Calculated properties

At the HSE06+D3(BJ) level, HfSnS2Se2 in Cm shows a volume of 23.2 Å³/atom.

At the rVV10 level, GeZr3C3Sn in Pmm2, orthorhombic shows a volume of 19.4 Å³/atom.

At the rVV10 level, CoSbS4 in C2/m shows a volume of 20.2 Å³/atom.

At the GGA-PBEsol level, MgCaTe2 in P4/mmm, tetragonal shows a volume of 28.7 Å³/atom.

At the GGA-PBEsol level, Ga5P3Sb2 in I-4m2 shows a volume of 23.2 Å³/atom.

At the GGA-PBEsol level, ZrTaAlC in P-6m2 shows a volume of 15.4 Å³/atom.

According to r2SCAN+SOC, Cs2KRbAu2P2 in Pm, monoclinic has a volume of 32.7 Å³/atom.

At the GGA-PBEsol level, Al2Ga2Sb3P in Cmm2, orthorhombic shows a volume of 26.5 Å³/atom.

According to PET-OMAD-S (machine-learned potential), Ga3AlAsSb3 in P3m1, trigonal (under uniaxial strain of -3% in the [11-20] direction) has a volume of 26.8 Å³/atom.

At the PET-MAD-S 1.6 (machine-learned potential) level, ordered Sn0.25Si0.75 in P-4m2, tetragonal (under uniaxial strain of +1.5% in the [100] direction) shows a volume of 23.7 Å³/atom.

According to r²SCAN, Zr4Pt2CN in P-3m1, trigonal has a volume of 16.1 Å³/atom.

According to GGA-PBEsol, YGaSi2 in P4/mmm has a volume of 17.7 Å³/atom.

According to LDA, BaAs2P in C2/m, monoclinic has a volume of 25.2 Å³/atom.

At the HISS level, Be3ZnSe3Te in Pm, monoclinic shows a volume of 19.7 Å³/atom.

At the SevenNet-0+D3(BJ) (machine-learned potential) level, CaSnO3 in R3c shows a volume of 12.8 Å³/atom. Experimentally, CaSnO3 (Pm-3m) has a volume of 10.97 Å³/atom (diffraction).

According to r²SCAN, NaNO3 in R32, rhombohedral has a volume of 12.5 Å³/atom. Experimentally, NaNO3 (R-3c) has a volume of 12.48 Å³/atom (293 K, diffraction).

According to HSE, Cd2Zn2S3Te in R3m, rhombohedral has a volume of 24.8 Å³/atom.

At the TPSS level, WNi3In2 in P4/mmm shows a volume of 14.3 Å³/atom.

According to TM, MgGa3 in P4/mmm, tetragonal has a volume of 17.1 Å³/atom.

At the MACE-MPA-0 (machine-learned potential) level, Ag4SnSb in P4mm, tetragonal shows a volume of 21.5 Å³/atom.

At the PBEsol+D3 level, Cs2MgPbTe4 in I-42m, tetragonal shows a volume of 36.7 Å³/atom.

At the Stillinger-Weber (force field) level, CdZn2Se3 in P3m1, trigonal (at p = 3 GPa) shows a volume of 23.2 Å³/atom.

At the PET-OMAD-S (machine-learned potential) level, Cu2AgAl3O6 in C2/m, monoclinic shows a volume of 10.3 Å³/atom.

At the SG4 level, ordered W1.5Mo3.5Ta in Immm, orthorhombic shows a volume of 15.8 Å³/atom.